Within rVV10, TiMo₃S₅Se₃ (space group P3m1) (using the TiSn₃S₅Se₃ cell parameters) (remark: doubtful) is found to have a mean density of states in a window of roughly ±0.4 eV centred on EF of 0.783 states/eV per atom and a spin polarization around the Fermi energy of 35.94 %.
Within DFT (PBEsol), titanium aluminide (space group Cmcm) is found to have a mean density of states in a window of roughly ±0.4 eV centred on EF of 0.839 states/eV per atom and a highest Γ-point phonon frequency of the simulation cell of 428.0 cm^-1.
Within DFT (LDA), V2Sn3S7Se3 (space group P3m1) is found to have a mean density of states in a window of roughly ±0.4 eV centred on EF of 0.419 states/eV per atom, a spin polarization around the Fermi energy of 67.63 % and a largest single-site spin moment (m_max) of 1.133 μB.
Within hybrid DFT (HSE06), ZrTaIrSi₂ (space group F222) (remark: doubtful: it relaxed to a cell whose proportions differ from the given one's by over 8%) is found to have a mean density of states in a window of roughly ±0.4 eV centred on EF of 0.533 states/eV per atom.
Within hybrid DFT (HSE06), La6BiO12 (space group R-3) is found to have a mean density of states in a window of roughly ±0.4 eV centred on EF of 0.704 states/eV per atom.
Ti₆Rh₂MnCo₃ (space group I4mm) was studied in DFT (PBEsol), where its mean density of states in a window of roughly ±0.4 eV centred on EF equals 0.980 states/eV per atom, its spin polarization around the Fermi energy equals 8.30 %, its G_Hill equals 60.70 GPa, its VRH Young's modulus equals 164.7 GPa, its highest Γ-point phonon frequency of the simulation cell equals 303.7 cm^-1 and its largest single-site spin moment (m_max) equals 0.844 μB.
Y₂SbSe (space group C2/m) was studied in DFT (r2SCAN), where its mean density of states in a window of roughly ±0.4 eV centred on EF equals 0.376 states/eV per atom and its highest Γ-point phonon frequency of the simulation cell equals 187.8 cm^-1.
Within HSE03, La₂ZnHgHf₂As₆ (space group Pm) is found to have a mean density of states in a window of roughly ±0.4 eV centred on EF of 0.108 states/eV per atom.
Within DFT (PBEsol), Sr₂Pd₂Au₂Si₃Ge (space group C2) is found to have a mean density of states in a window of roughly ±0.4 eV centred on EF of 0.444 states/eV per atom, a G_Hill of 43.15 GPa, a VRH Young's modulus of 113.0 GPa, a highest Γ-point phonon frequency of the simulation cell of 350.8 cm^-1, an E_mix (ref. SrPdAuSi₂ and SrPdAuGe₂, both I-4m2) of -1.825 meV per atom and a VRH Poisson's ratio of 0.309.
Within DFT (r2SCAN), AuAg (space group Pmma) is found to have a mean density of states in a window of roughly ±0.4 eV centred on EF of 0.271 states/eV per atom, a direction-averaged Drude plasma frequency of 8.144 eV and a ρ × λ (directional average) of 10.27 10⁻¹⁶ Ω m². When Au0.5Ag0.5 (alloy, Fm-3m) is measured, the plasma energy is 9.02 eV (film, Drude term of a Drude plus two-critical-point model).
ZrTaGa₄Al₆ (space group I-42m) was studied in mBEEF (remark: doubtful: the cell isn't fully relaxed), where its mean density of states in a window of roughly ±0.4 eV centred on EF equals 0.389 states/eV per atom and its E_mix (ref. TaGa₂Al₃ and ZrGa₂Al₃, both P-4m2) equals 6.073 meV per atom.
Within DFT (LDA), Hf₆Se₅S (space group P-62m) is found to have a mean density of states in a window of roughly ±0.4 eV centred on EF of 0.336 states/eV per atom.
Within rev-vdW-DF2, Ti₄TaV₃C₄ (space group R3m) is found to have a mean density of states in a window of roughly ±0.4 eV centred on EF of 0.819 states/eV per atom.
Within AM05, Sc₂Nb₂SnGe (space group Imma) is found to have a mean density of states in a window of roughly ±0.4 eV centred on EF of 0.788 states/eV per atom.
Within DFT (LDA), Ca₃InPd₄ (space group Im-3m) is found to have a mean density of states in a window of roughly ±0.4 eV centred on EF of 0.394 states/eV per atom, a highest Γ-point phonon frequency of the simulation cell of 250.2 cm^-1 and an E_mix (ref. CaPd and InPd, both Pm-3m) of -56.00 meV per atom.
Within hybrid DFT (HSE06), SrLuCo₄Ge₄ (space group Cmmm) is found to have a mean density of states in a window of roughly ±0.4 eV centred on EF of 0.259 states/eV per atom, a G_Hill of 83.41 GPa, a VRH Young's modulus of 203.5 GPa, a highest Γ-point phonon frequency of the simulation cell of 310.6 cm^-1, an E_mix (ref. LuCo₂Ge₂ and SrCo₂Ge₂, both I4/mmm) of 27.17 meV per atom and a VRH Poisson's ratio of 0.220.
Zr₃TiAu₄Al₄ (space group C2/m) was studied in DFT (PBEsol), where its mean density of states in a window of roughly ±0.4 eV centred on EF equals 0.729 states/eV per atom, its spin polarization around the Fermi energy equals -0.96 %, its G_Hill equals 53.38 GPa, its VRH Young's modulus equals 141.4 GPa, its highest Γ-point phonon frequency of the simulation cell equals 337.3 cm^-1 and its largest single-site spin moment (m_max) equals 0.149 μB.
Within DFT (PBEsol), Y₆Sb₃AsSe₂ (space group C2) is found to have a mean density of states in a window of roughly ±0.4 eV centred on EF of 0.309 states/eV per atom, a G_Hill of 45.09 GPa, a VRH Young's modulus of 112.3 GPa, a highest Γ-point phonon frequency of the simulation cell of 210.9 cm^-1, an E_mix (ref. Y₃Sb₂Se and Y₃As₂Se, both Immm) of 9.221 meV per atom and a VRH Poisson's ratio of 0.245.
Within HSE12, MgIr3 (space group Imm2) is found to have a mean density of states in a window of roughly ±0.4 eV centred on EF of 0.350 states/eV per atom.
Within hybrid DFT (HSE06), NbNiSi (space group P4/nmm) (remark: doubtful: the k-mesh, or the interpolation on it, may be too coarse) is found to have a mean density of states in a window of roughly ±0.4 eV centred on EF of 0.546 states/eV per atom.
YNb3Al8 (space group R3m) was studied in SOGGA, where its mean density of states in a window of roughly ±0.4 eV centred on EF equals 0.467 states/eV per atom.
Nb3MoS8 (space group R3m) (-1.5% biaxial strain in the (0001) plane) was studied in optB88-vdW, where its mean density of states in a window of roughly ±0.4 eV centred on EF equals 0.647 states/eV per atom.
ScMnAu₄ (space group P4/mmm) was studied in rVV10, where its mean density of states in a window of roughly ±0.4 eV centred on EF equals 0.377 states/eV per atom, its spin polarization around the Fermi energy equals 1.41 % and its largest single-site spin moment (m_max) equals 3.813 μB.
TaNbV10 (space group C2/m) was studied in hybrid DFT (HSE06), where its mean density of states in a window of roughly ±0.4 eV centred on EF equals 1.147 states/eV per atom.